Simulation summary

Formula; Symmetry; System; Theory; Result; experiment
Sn2Co; #140; under uniaxial strain of -2.25% in the [001] direction; PBEsol; "DOS within ~0.2 eV of EF 0.459 states/eV per atom; strain energy Es 5.376 meV/atom; stress along the uniaxial loading direction (positive for tension) -4.561 GPa"; -
AgRh7; #225; -1.2% biaxial strain parallel to (001); vdW-DF3-opt2; "DOS within ~0.2 eV of EF 1.579 states/eV per atom; strain energy Es 4.581 meV/atom; average of the two in-plane principal stresses (tension taken as positive) -4.339 GPa"; -
Pd2Ru3Ta3; #47; -2.25% biaxial strain parallel to (100); r2SCAN; "DOS within ~0.2 eV of EF 0.691 states/eV per atom; strain energy Es 19.52 meV/atom; average of the two in-plane principal stresses (tension taken as positive) -9.312 GPa"; -
VTiHfTe6; #156; -0.8% biaxial strain parallel to (0001); rev-vdW-DF2; "DOS within ~0.2 eV of EF 0.568 states/eV per atom; spin polarisation near the Fermi level 35.73 %; largest local magnetic moment (spin contribution) 1.303 μ_B; strain energy Es 0.944 meV/atom; average of the two in-plane principal stresses (tension taken as positive) -0.738 GPa"; -
Pd8Hf; #139; -; r2SCAN; DOS within ~0.2 eV of EF 0.870 states/eV per atom; -
FeTaScGe2; #12; -; GAM; DOS within ~0.2 eV of EF 0.517 states/eV per atom; -
Cu4AuRh; #47; -; LDA; DOS within ~0.2 eV of EF 0.732 states/eV per atom; -
Co2RhIrTa4; #38; -; r2SCAN; DOS within ~0.2 eV of EF 0.849 states/eV per atom; -
VTi3N4; #65; -; r2SCAN; DOS within ~0.2 eV of EF 0.478 states/eV per atom; -
ZnPdLa2As2O2; #115; -; LDA; DOS within ~0.2 eV of EF 0.458 states/eV per atom; -
SrLaZn2Si2; P-3m1; +2.25% biaxial strain in the (0001) plane; PBEsol; "DOS within ~0.2 eV of EF 0.424 states/eV per atom; strain energy Es 10.20 meV/atom; average of the two in-plane principal stresses (tension taken as positive) 3.196 GPa"; -
Sn2RhHf6; #189; -; vdW-DF-C09; DOS within ~0.2 eV of EF 0.817 states/eV per atom; -
CeSF; #194; -; LDA; "DOS within ~0.2 eV of EF 3.680 states/eV per atom; spin polarisation near the Fermi level 95.71 %; largest local magnetic moment (spin contribution) 0.888 μ_B"; -
Al2Pd2AgNi; #156; -; PBEsol+SOC; DOS within ~0.2 eV of EF 0.430 states/eV per atom; -
CoW6Ta; #123; using the TaW6Mo cell parameters; r2SCAN; "DOS within ~0.2 eV of EF 0.500 states/eV per atom; spin polarisation near the Fermi level 8.76 %; largest local magnetic moment (spin contribution) 1.836 μ_B"; -
purple plague (Al2Au); -; -1% biaxial strain parallel to (111); r2SCAN; "DOS within ~0.2 eV of EF 0.291 states/eV per atom; average electron speed at the Fermi level 11.12 10⁵ m/s; strain energy Es 2.133 meV/atom; average of the two in-plane principal stresses (tension taken as positive) -1.929 GPa"; -
Sr2Ni6Sn; C2/m; -0.5% uniaxial strain along [100]; r2SCAN; "DOS within ~0.2 eV of EF 0.845 states/eV per atom; strain energy Es 0.006 meV/atom; stress along the uniaxial loading direction (positive for tension) -0.232 GPa"; -
D022 Pd3Ta; -; (110) biaxial strain, ε∥ = +1%, ε⊥ = 0; MS-PBEl; "DOS within ~0.2 eV of EF 0.348 states/eV per atom; average electron speed at the Fermi level 5.369 10⁵ m/s"; -
PbCd4S5; I4/mmm; -; r2SCAN; DOS within ~0.2 eV of EF 0.053 states/eV per atom; -
AlFe2B2 MAB phase; -; -; TASK; "DOS within ~0.2 eV of EF 0.223 states/eV per atom; spin polarisation near the Fermi level -11.18 %; largest local magnetic moment (spin contribution) 1.747 μ_B"; ordered moment = 1.22 μB (for Fe, 5 K, SQUID saturation magnetization per Fe atom)
ScTiNi4Al2; P-6m2; -; TM; DOS within ~0.2 eV of EF 0.824 states/eV per atom; -
In4CuPd3La2; #115; -; rMS-RPBEl; DOS within ~0.2 eV of EF 0.658 states/eV per atom; -
Cr3Ge; #225; -1% biaxial strain parallel to (111); PBEsol; "DOS within ~0.2 eV of EF 0.881 states/eV per atom; average electron speed at the Fermi level 2.354 10⁵ m/s; spin polarisation near the Fermi level -24.41 %; largest local magnetic moment (spin contribution) 1.213 μ_B; E_MAE (easy axis > 0) 0.000 meV/atom; uniaxial magnetocrystalline anisotropy constant Ku (positive for easy axis) -0.003 MJ/m³"; -
Cd5TiSc4; #123; -; rMS-RPBEl; "DOS within ~0.2 eV of EF 0.791 states/eV per atom; spin polarisation near the Fermi level 2.38 %; largest local magnetic moment (spin contribution) 0.926 μ_B"; -